Crystal, Symmetry, Case, Method, Remark, Result, lab value
Hf3N4, "C2/m, No. 12", -, HSE06, -, enthalpy of formation -1.73 eV atom⁻¹, -
Ni2Cu4SiGeO10, "Cm, No. 8", -, PET-OMat-S (machine-learned potential), -, bulk elastic modulus 111 GPa, -
Sn2BaGe2, "I4/mmm, No. 139", "(1 0 0) surface plane, d_slab = 9.8 Å", LDA, doubtful: it includes the strain energy of another functional's geometry, surface energy σ 0.48 J/m², -
wurtzite-derived TiZnN2, -, "indium incorporated on the titanium sublattice, substitution level 1/8", PBEsol, -, ΔE_sub 5.46 eV, -
YAu2Ga2, Cmme, "Zn substituting for Ga (4-fold site), 1 in 12", HSE06, -, ΔE_sub 0.19 eV, -
Sn3Pd4Mg2, "C2/m, No. 12", -, SevenNet-l3i5 (machine-learned potential), -, enthalpy of formation -0.62 eV atom⁻¹, -
K2HOBr, "P21/m, No. 11", -, PBEsol+D3, doubtful: it includes the strain energy of another functional's geometry, enthalpy of formation -1.65 eV atom⁻¹, -
InZr2N MAX phase, -, "cadmium incorporated on the indium sublattice, substitution level 1/8", HSE06, -, N(E) within ~0.4 eV of EF 0.328 states/eV per atom, -
Ni4TaP2, "P42/mnm, No. 136", "(0 0 1) surface plane, d_slab = 7.0 Å", HSE06, -, computed band gap Eg 0.00 eV, -
WNb2Si4Ge2, "C2, No. 5", -, PBEsol, -, longitudinal wave speed cL in a polycrystal 6.921 km/s; aggregate shear-wave velocity VS 4.249 km/s; Debye temperature from elastic constants 572.5 K, -
PbSrTeO6, "P312, No. 149", "neutral oxygen interstitial, 27 atoms per supercell, pure elements as reference", PBEsol, -, defect formation enthalpy ΔHf 1.21 eV, -
SnKH, "Ama2, No. 40", "(1 0 0) surface plane, d_slab = 14.0 Å", HSE06, -, computed minimum direct band gap 0.489 eV, -
W3CoB3, Cmcm, "Nb substituting for W (15-fold site), 1 in 18", r2SCAN, -, lattice parameter a 3.172 angstrom; unit cell dimension b 8.426 angstrom; c 10.74 angstrom; average of the 15 shortest interatomic distances from the doping site 2.619 angstrom; change in average atomic volume 0.420 %, -
TaNbMo2C4, Cm, -, HISS, doubtful: it includes the strain energy of another functional's geometry, mixing energy relative to Ta3NbC4 and NbMo3C4 in the Fmm2 structure 5.276 meV/atom, -
Ga4In2P5As, "P3m1, No. 156", "silicon incorporated on the gallium sublattice (site 2 of 4), substitution level 1/16", optB88-vdW, -, computed HOMO-LUMO gap 0.000 eV, -
ordered Zr0.5Ti0.5Mn2, "P-3m1, No. 164", "(10-10) surface plane, d_slab = 4.1 Å", PBEsol, doubtful, work function φ 3.68 eV, -
W2Ta3, "I4/mmm, No. 139", "niobium incorporated on the tungsten sublattice, substitution level 1/10", PBEsol, -, N(E) within ~0.4 eV of EF 0.940 states/eV per atom, -
GaInAsSb, "Pmn21, No. 31", "lead incorporated on the gallium sublattice, substitution level 1/8", rVV10, doubtful: it includes the strain energy of another functional's geometry, ΔE_sub 1.01 eV, -
BaAu2SiSe4, I222, "(001) surface, 4.1 Å film", HSE06, -, surface energy σ 0.28 J/m², -
Th3P4-type Np3As4, "I-43d, No. 220", -, PBEsol, -, lattice parameter a 8.354 angstrom, a = 8.516 Å (Th3P4 type)
FeGe2, I4/mcm, -, HSE06, -, N(E) within ~0.4 eV of EF 0.223 states/eV per atom; spin polarization near the Fermi level 31.46 %; highest spin magnetic moment among all atomic sites 2.543 μB, "ordered moment = 1.2 μB (tetragonal Al2Cu type, for Fe)"
Al8W3, "C2/m, No. 12", "(1 0 0) surface plane, d_slab = 8.9 Å", PBEsol, -, computed band gap Eg 0.00 eV, -
AlGaGe, "F-43m, No. 216", "(1 1 0) surface plane, d_slab = 8.8 Å", r2SCAN, doubtful, work function φ 4.43 eV, -
Ni3Mg2O8, "C2/m, No. 12", "chlorine incorporated on the oxygen sublattice (next to 1 Mg and 2 Ni), substitution level 1/16", r2SCAN+rVV10, -, total spin moment per cell 1 μB; highest spin magnetic moment among all atomic sites 0.442 μB, -